[hybrid DFT (HSE06)] Ce2O3 (space group P-3m1), on the r2SCAN+U structure: calculated minimum direct band gap = 2.99 eV [measured: band gap = 2.4 eV (optical measurement)]
[TASK] zircon (ZrSiO4), at the r²SCAN equilibrium geometry: calculated minimum direct band gap = 6.20 eV
[PBE0] α-TeO2: calculated minimum direct band gap = 4.94 eV [measured: smallest direct gap = 3.79 eV (alpha-TeO2 (paratellurite), powder, diffuse reflectance spectroscopy)]
[mTASK] BiVO2(SeO3)2 (space group No. 14), at the r²SCAN equilibrium geometry: calculated minimum direct band gap = 3.13 eV
[G₀W₀@PBE] K2Au2SnS4 (space group No. 2), based on the r²SCAN-rVV10 crystal structure: calculated minimum direct band gap = 3.25 eV
[DD-RSH-CAM with spin-orbit coupling] CsCu2I3 (space group No. 63), based on the r²SCAN-rVV10 crystal structure: calculated minimum direct band gap = 4.46 eV
[DFT-PBEsol] TbVO4 (space group No. 141) (remark: 4f levels left out): calculated minimum direct band gap = 2.94 eV
[DD-r²SCANH with spin-orbit coupling] vacancy-ordered double perovskite Cs2TeI6, based on the r²SCAN-rVV10 crystal structure: calculated minimum direct band gap = 2.30 eV
[CAM-B3LYP] CsSbSe2 (space group P21/c), on the r2SCAN+rVV10 structure: calculated minimum direct band gap = 4.64 eV
[HSE06 with spin-orbit coupling] β-RuP4 (space group P-1), on the r2SCAN structure: calculated minimum direct band gap = 2.13 eV [measured: band gap = 0.64 eV (h, triclinic, powder, 400 to 550 K, thermal gap, twice the resistivity activation energy, resistivity vs temperature)]
[PBE0] KH3Se2O6 (space group No. 60): calculated minimum direct band gap = 7.24 eV [measured: optical gap = 4.88 eV (single crystal, 293 K, optical absorption edge)]
[DD-r²SCANH with spin-orbit coupling] Mg3Sb2 (space group P-3m1), on the r2SCAN+rVV10 structure: calculated minimum direct band gap = 2.03 eV
[PBE0] spinel ZnGa2O4: calculated minimum direct band gap = 5.31 eV
[hybrid DFT (HSE06)] FeSi-type RuGe: calculated minimum direct band gap = 0.71 eV [measured: band gap = 0.15 eV (B20 cubic, ceramic, electrical resistivity)]
[hybrid DFT (HSE06)] Hg3AsS4Cl (space group P63mc): calculated minimum direct band gap = 2.84 eV
[PBE0] EuSe2 (space group I4/mcm): calculated minimum direct band gap = 2.40 eV
[PBEsol-1/2] Ba3GeS5 (space group No. 62), based on the r²SCAN-rVV10 crystal structure: calculated minimum direct band gap = 2.53 eV [measured: band gap = 3.0 eV (orthorhombic, single crystal)]
[CAM-B3LYP] cotunnite-type PbBr2 (space group No. 62), based on the r²SCAN-rVV10 crystal structure: calculated minimum direct band gap = 6.88 eV [measured: optical gap = 3.93 eV (8 K, two-photon excitation spectroscopy)]
[SCAN] iseite (Mn2Mo3O8): calculated minimum direct band gap = 1.14 eV
[hybrid DFT (HSE06)] cubic Rb2SnBr6, based on the r²SCAN-rVV10 crystal structure: calculated minimum direct band gap = 2.24 eV
[HSE06+D3] ZnSnSb2 (space group I-42d): calculated minimum direct band gap = 0.78 eV [measured: band gap = 0.4 eV (chalcopyrite, 298 K)]
[hybrid DFT (HSE06)] antifluorite K2S, based on the r²SCAN-rVV10 crystal structure: calculated minimum direct band gap = 3.57 eV
[G₀W₀@r²SCAN, plus r²SCAN's shift by spin-orbit coupling] BaHgSe2 (space group No. 26), based on the r²SCAN-rVV10 crystal structure: calculated minimum direct band gap = 1.84 eV [measured: band gap = 1.56 eV (optical diffuse reflectance spectroscopy)]
[an optimally tuned hybrid with spin-orbit coupling] KBiSe2 (space group No. 166), based on the r²SCAN-rVV10 crystal structure: calculated minimum direct band gap = 1.62 eV [measured: KBiSe2 (alloy, Fm-3m): band gap = 0.84 eV (diffuse reflectance)]